According to PET-OMat-S (machine-learned potential), B2NP in Pmn21 has a formation energy of -0.4 eV atom⁻¹.
At the r²SCAN level, MgSeO4 in Pmn2_1 shows a minimum optical phonon frequency ω_min at the Γ point (imaginary modes negative) of 123.6 cm⁻¹, an average κL at 300 K of 5.039 W/m-K and an isotopically pure lattice thermal conductivity κ_pure at 300 K, averaged over x, y and z of 5.094 W/m-K.
According to PBEsol, AlB2-type HfB2 in P6/mmm (+2% uniaxial strain along [1-100]) has an atomic volume of 10 A^3/atom. When unstrained HfB2 (P6/mmm) is measured, the volume is 9.90 Å³/atom (diffraction).
According to MACE-MPA-0 (machine-learned potential), the molybdenum copper boride Mo2CuB2 in Immm has a Voigt–Reuss–Hill shear modulus of 151.0 GPa, a Young's modulus E in the Hill approximation of 387.8 GPa, a Poisson's ratio (Voigt–Reuss–Hill average) of 0.284, an aggregate compressional wave velocity VP of 7.602 km/s, a polycrystalline shear wave velocity of 4.172 km/s and a Debye temperature (elastic) of 630.2 K.
At the PET-MAD-S 1.6 (machine-learned potential) level, the Ca-Sc-Ta-Ir compound CaScTaIr2 in I-4m2 shows an atomic volume of 21 A^3/atom.
At the PBEsol level, Rb5TlC2O6F2 in Pm shows a minimum optical phonon frequency ω_min at the Γ point (imaginary modes negative) of -62.70 cm⁻¹, a mean electronic dielectric constant ε∞ of 2.700 and an isotropically averaged refractive index n(λ → ∞) of 1.643.
According to rMS-RPBEl, the V-Ni compound VNi5 in F-43m (on the lattice of ZrNi5) has a DOS within ~0.2 eV of EF of 0.918 states/eV per atom.
According to EAM (force field), the Co-Pt compound CoPt3 in I4/mmm has a Voigt–Reuss–Hill shear modulus of 79.28 GPa, a Young's modulus E in the Hill approximation of 217.7 GPa, an elastic stiffness c11 of 357.3 GPa, an elastic stiffness c12 of 250.1 GPa, an elastic stiffness c13 of 250.3 GPa and an elastic stiffness c33 of 355.7 GPa.